First-principles data

Q: What does Boltzmann equation in r2SCAN+rVV10 give for Cu<sub>2</sub>MgGeTe<sub>4</sub> (I-42m)?
A: The relative coherence contribution to the lattice thermal conductivity at 300 K (BTE, r2SCAN) is 1.23 %, the κ<sub>L</sub>,max/κ<sub>L</sub>,min at 300 K (r2SCAN, BTE) is 1.28, the lowest directional κ<sub>L</sub> at 300 K (r2SCAN, phonon BTE) is 5.22 W/(m·K), the mean relative spectral width of the phonon modes at 300 K from Boltzmann transport theory at the r²SCAN level is 1.33 % and the mean κ<sub>lat</sub> at T = 300 K obtained by solving the phonon Boltzmann equation with r2SCAN force constants is 6.19 W/(m·K).

Task: estimate the Boltzmann equation in r2SCAN result for YbVO4 (I41/amd).
Answer: relative coherence contribution to the lattice thermal conductivity at 300 K (BTE, r2SCAN) 7.00 % and mean relative spectral width of the phonon modes at 300 K from Boltzmann transport theory at the r²SCAN level 3.00 %

Task: estimate the Boltzmann equation in r2SCAN result for Mn2SnS4 (Cmmm).
Answer: relative coherence contribution to the lattice thermal conductivity at 300 K (BTE, r2SCAN) 8.80 % and mean relative spectral width of the phonon modes at 300 K from Boltzmann transport theory at the r²SCAN level 4.74 %

Task: estimate the Boltzmann equation in r2SCAN+rVV10 result for BeSeO<sub>4</sub> (C222<sub>1</sub>).
Answer: relative coherence contribution to the lattice thermal conductivity at 300 K (BTE, r2SCAN) 3.17 %, κ<sub>L</sub>,max/κ<sub>L</sub>,min at 300 K (r2SCAN, BTE) 1.43, lowest directional κ<sub>L</sub> at 300 K (r2SCAN, phonon BTE) 6.12 W/(m·K), mean relative spectral width of the phonon modes at 300 K from Boltzmann transport theory at the r²SCAN level 1.55 % and average lattice thermal conductivity at 300 K (r2SCAN+rVV10) 7.2 W/(m·K)

Q: What does Boltzmann equation in r2SCAN give for GeSi<sub>3</sub>O<sub>8</sub> (P3<sub>2</sub>21)?
A: The relative coherence contribution to the lattice thermal conductivity at 300 K (BTE, r2SCAN) is 13.33 %, the κ<sub>L</sub>,max/κ<sub>L</sub>,min at 300 K (r2SCAN, BTE) is 2.29, the κ<sub>lat</sub> along the lowest-conductivity axis (T = 300 K, r²SCAN) is 3.20 W/(m·K), the mean relative spectral width of the phonon modes at 300 K from Boltzmann transport theory at the r²SCAN level is 1.67 % and the mean κ<sub>lat</sub> at T = 300 K obtained by solving the phonon Boltzmann equation with r2SCAN force constants is 4.64 W/(m·K).

Q: What does Boltzmann equation in r2SCAN give for Ag<sub>2</sub>Be<sub>6</sub>GaAlO<sub>10</sub> (Pm)?
A: The relative coherence contribution to the lattice thermal conductivity at 300 K (BTE, r2SCAN) is 1.50 % and the mode-averaged phonon linewidth normalized by frequency at 300 K with the r2SCAN meta-GGA is 0.6 %.

Q: What does Boltzmann equation in r2SCAN give for GaAlN2 (Pna21)?
A: The relative coherence contribution to the lattice thermal conductivity at 300 K (BTE, r2SCAN) is 0.00 %, the κ<sub>L</sub>,max/κ<sub>L</sub>,min at 300 K (r2SCAN, BTE) is 1.04, the lowest directional κ<sub>L</sub> at 300 K (r2SCAN, phonon BTE) is 105.80 W/(m·K), the mean relative spectral width of the phonon modes at 300 K from Boltzmann transport theory at the r²SCAN level is 0.30 % and the average lattice thermal conductivity at 300 K (r2SCAN) is 107.7 W/(m·K).

Task: estimate the Boltzmann equation in r2SCAN result for Zn<sub>4</sub>Se<sub>3</sub>S (P-43m).
Answer: relative coherence contribution to the lattice thermal conductivity at 300 K (BTE, r2SCAN) 2.00 %, κ<sub>L</sub>,max/κ<sub>L</sub>,min at 300 K (r2SCAN, BTE) 1.00, κ<sub>lat</sub> along the lowest-conductivity axis (T = 300 K, r²SCAN) 16.9 W/(m·K), mean relative spectral width of the phonon modes at 300 K from Boltzmann transport theory at the r²SCAN level 1.30 % and mean κ<sub>lat</sub> at T = 300 K obtained by solving the phonon Boltzmann equation with r2SCAN force constants 16.89 W/(m·K)

Task: estimate the Boltzmann equation in r2SCAN result for RbSc<sub>2</sub>F<sub>7</sub> (Cmmm).
Answer: relative coherence contribution to the lattice thermal conductivity at 300 K (BTE, r2SCAN) 23.35 %, κ<sub>L</sub>,max/κ<sub>L</sub>,min at 300 K (r2SCAN, BTE) 1.94, lowest directional κ<sub>L</sub> at 300 K (r2SCAN, phonon BTE) 1.75 W/(m·K), mean relative spectral width of the phonon modes at 300 K from Boltzmann transport theory at the r²SCAN level 7.13 %, mean κ<sub>lat</sub> at T = 300 K obtained by solving the phonon Boltzmann equation with r2SCAN force constants 2.74 W/(m·K) and isotropically averaged lattice contribution to the thermal conductivity for a crystallite size of 20 nm at 300 K (DFT, r2SCAN) 2.4 W/(m·K)

Task: estimate the Boltzmann equation in r2SCAN result for LaNiAsO<sub>6</sub> (P-6c2).
Answer: relative coherence contribution to the lattice thermal conductivity at 300 K (BTE, r2SCAN) 1.54 %, κ<sub>L</sub>,max/κ<sub>L</sub>,min at 300 K (r2SCAN, BTE) 1.25, lowest directional κ<sub>L</sub> at 300 K (r2SCAN, phonon BTE) 12.77 W/(m·K), mean relative spectral width of the phonon modes at 300 K from Boltzmann transport theory at the r²SCAN level 0.65 % and mean κ<sub>lat</sub> at T = 300 K obtained by solving the phonon Boltzmann equation with r2SCAN force constants 14.87 W/(m·K)

Q: What does Boltzmann equation in r2SCAN give for In<sub>2</sub>TeO<sub>6</sub> (P321)?
A: The relative coherence contribution to the lattice thermal conductivity at 300 K (BTE, r2SCAN) is 4.70 %, the κ<sub>L</sub>,max/κ<sub>L</sub>,min at 300 K (r2SCAN, BTE) is 1.04, the lowest directional κ<sub>L</sub> at 300 K (r2SCAN, phonon BTE) is 8.20 W/(m·K), the mean relative spectral width of the phonon modes at 300 K from Boltzmann transport theory at the r²SCAN level is 1.16 % and the average lattice thermal conductivity at 300 K (r2SCAN) is 8.3 W/(m·K).

Task: estimate the Boltzmann equation in r2SCAN result for ZnGeTeO6 (P312).
Answer: relative coherence contribution to the lattice thermal conductivity at 300 K (BTE, r2SCAN) 3.23 %, κ<sub>L</sub>,max/κ<sub>L</sub>,min at 300 K (r2SCAN, BTE) 1.64, lowest directional κ<sub>L</sub> at 300 K (r2SCAN, phonon BTE) 5.38 W/(m·K), mean relative spectral width of the phonon modes at 300 K from Boltzmann transport theory at the r²SCAN level 1.55 % and mean κ<sub>lat</sub> at T = 300 K obtained by solving the phonon Boltzmann equation with r2SCAN force constants 7.67 W/(m·K)

Task: estimate the Boltzmann equation in r2SCAN+rVV10 result for SbAsTe<sub>3</sub> (Pnma).
Answer: relative coherence contribution to the lattice thermal conductivity at 300 K (BTE, r2SCAN) 18.23 %, mean relative spectral width of the phonon modes at 300 K from Boltzmann transport theory at the r²SCAN level 4.06 % and mean κ<sub>lat</sub> at T = 300 K obtained by solving the phonon Boltzmann equation with r2SCAN force constants 0.82 W/(m·K)

Task: estimate the Boltzmann equation in r2SCAN result for TaCu3Po4 (Fmm2).
Answer: relative coherence contribution to the lattice thermal conductivity at 300 K (BTE, r2SCAN) 4.96 %, κ<sub>L</sub>,max/κ<sub>L</sub>,min at 300 K (r2SCAN, BTE) 1.95, lowest directional κ<sub>L</sub> at 300 K (r2SCAN, phonon BTE) 0.80 W/(m·K), mean relative spectral width of the phonon modes at 300 K from Boltzmann transport theory at the r²SCAN level 4.15 % and mean κ<sub>lat</sub> at T = 300 K obtained by solving the phonon Boltzmann equation with r2SCAN force constants 1.24 W/(m·K)

Task: estimate the Boltzmann equation in r2SCAN result for Ag<sub>2</sub>InAlO<sub>4</sub> (P-3m1).
Answer: relative coherence contribution to the lattice thermal conductivity at 300 K (BTE, r2SCAN) 1.43 %, κ<sub>L</sub>,max/κ<sub>L</sub>,min at 300 K (r2SCAN, BTE) 1.26, lowest directional κ<sub>L</sub> at 300 K (r2SCAN, phonon BTE) 14.32 W/(m·K), mean relative spectral width of the phonon modes at 300 K from Boltzmann transport theory at the r²SCAN level 1.93 % and mean κ<sub>lat</sub> at T = 300 K obtained by solving the phonon Boltzmann equation with r2SCAN force constants 15.57 W/(m·K)

Task: estimate the Boltzmann equation in r2SCAN result for MgZn<sub>2</sub>O<sub>3</sub> (Cmc2<sub>1</sub>).
Answer: relative coherence contribution to the lattice thermal conductivity at 300 K (BTE, r2SCAN) 0.77 %, κ<sub>L</sub>,max/κ<sub>L</sub>,min at 300 K (r2SCAN, BTE) 1.25, lowest directional κ<sub>L</sub> at 300 K (r2SCAN, phonon BTE) 23.91 W/(m·K), mean relative spectral width of the phonon modes at 300 K from Boltzmann transport theory at the r²SCAN level 0.95 %, mean κ<sub>lat</sub> at T = 300 K obtained by solving the phonon Boltzmann equation with r2SCAN force constants 26.33 W/(m·K) and isotropically averaged lattice contribution to the thermal conductivity for a crystallite size of 20 nm at 300 K (DFT, r2SCAN) 6 W/(m·K)

Task: estimate the Boltzmann equation in r2SCAN result for Al<sub>3</sub>CrS<sub>6</sub> (R3).
Answer: relative coherence contribution to the lattice thermal conductivity at 300 K (BTE, r2SCAN) 5.05 % and mean relative spectral width of the phonon modes at 300 K from Boltzmann transport theory at the r²SCAN level 1.39 %

Task: estimate the Boltzmann equation in r2SCAN result for Cs3SrSiS4I (C2/c).
Answer: relative coherence contribution to the lattice thermal conductivity at 300 K (BTE, r2SCAN) 70.51 %, κ<sub>L</sub>,max/κ<sub>L</sub>,min at 300 K (r2SCAN, BTE) 1.48, lowest directional κ<sub>L</sub> at 300 K (r2SCAN, phonon BTE) 0.16 W/(m·K), mean relative spectral width of the phonon modes at 300 K from Boltzmann transport theory at the r²SCAN level 7.90 % and average lattice thermal conductivity at 300 K (r2SCAN) 0.20 W/(m·K)

Task: estimate the Boltzmann equation in r2SCAN result for Na<sub>3</sub>YSi<sub>6</sub>O<sub>15</sub> (C2/m).
Answer: relative coherence contribution to the lattice thermal conductivity at 300 K (BTE, r2SCAN) 23.00 % and mean relative spectral width of the phonon modes at 300 K from Boltzmann transport theory at the r²SCAN level 2.70 %

Q: What does Boltzmann equation in r2SCAN give for GaAlO<sub>3</sub> (R32)?
A: The relative coherence contribution to the lattice thermal conductivity at 300 K (BTE, r2SCAN) is 3.26 %, the r2SCAN anisotropy ratio (max/min) of the lattice thermal conductivity κ<sub>L</sub> at 300 K is 1.1, the κ<sub>lat</sub> along the lowest-conductivity axis (T = 300 K, r²SCAN) is 14.28 W/(m·K), the mode-averaged phonon linewidth normalized by frequency at 300 K with the r2SCAN meta-GGA is 1.3 % and the mean κ<sub>lat</sub> at T = 300 K obtained by solving the phonon Boltzmann equation with r2SCAN force constants is 14.76 W/(m·K).

Q: What does Boltzmann equation in r2SCAN+rVV10 give for Hg<sub>2</sub>Cd<sub>2</sub>ZnTe<sub>5</sub> (I-4m2)?
A: The relative coherence contribution to the lattice thermal conductivity at 300 K (BTE, r2SCAN) is 12.78 %, the κ<sub>L</sub>,max/κ<sub>L</sub>,min at 300 K (r2SCAN, BTE) is 1.66, the lowest directional κ<sub>L</sub> at 300 K (r2SCAN, phonon BTE) is 0.52 W/(m·K), the mean relative spectral width of the phonon modes at 300 K from Boltzmann transport theory at the r²SCAN level is 5.60 % and the mean κ<sub>lat</sub> at T = 300 K obtained by solving the phonon Boltzmann equation with r2SCAN force constants is 0.75 W/(m·K).

In the lab, GeO2 (P42/mnm) shows a thermal conductivity of 52.9 W/(m K) (film, 1100 nm, along c, 300 K, time-domain thermoreflectance).
Task: estimate the Boltzmann equation in r2SCAN result for rutile GeO2 (P42/mnm).
Answer: relative coherence contribution to the lattice thermal conductivity at 300 K (BTE, r2SCAN) 1.00 %, κ<sub>L</sub>,max/κ<sub>L</sub>,min at 300 K (r2SCAN, BTE) 1.60, lowest directional κ<sub>L</sub> at 300 K (r2SCAN, phonon BTE) 39.02 W/(m·K), mean relative spectral width of the phonon modes at 300 K from Boltzmann transport theory at the r²SCAN level 0.90 % and average lattice thermal conductivity at 300 K (r2SCAN) 46.78 W/(m·K)

Q: What does Boltzmann equation in r2SCAN+rVV10 give for Sr6Sn2NF (Fm-3m)?
A: The relative coherence contribution to the lattice thermal conductivity at 300 K (BTE, r2SCAN) is 9.29 %, the κ<sub>L</sub>,max/κ<sub>L</sub>,min at 300 K (r2SCAN, BTE) is 1.00, the lowest directional κ<sub>L</sub> at 300 K (r2SCAN, phonon BTE) is 1.72 W/(m·K), the mean relative spectral width of the phonon modes at 300 K from Boltzmann transport theory at the r²SCAN level is 4.07 % and the average lattice thermal conductivity at 300 K (r2SCAN+rVV10) is 1.7 W/(m·K).

Task: estimate the Boltzmann equation in r2SCAN result for CdIn<sub>2</sub>GeN<sub>4</sub> (Pnma).
Answer: relative coherence contribution to the lattice thermal conductivity at 300 K (BTE, r2SCAN) 0.87 %, κ<sub>L</sub>,max/κ<sub>L</sub>,min at 300 K (r2SCAN, BTE) 1.29, lowest directional κ<sub>L</sub> at 300 K (r2SCAN, phonon BTE) 19.79 W/(m·K), mean relative spectral width of the phonon modes at 300 K from Boltzmann transport theory at the r²SCAN level 0.61 % and average lattice thermal conductivity at 300 K (r2SCAN) 22.6 W/(m·K)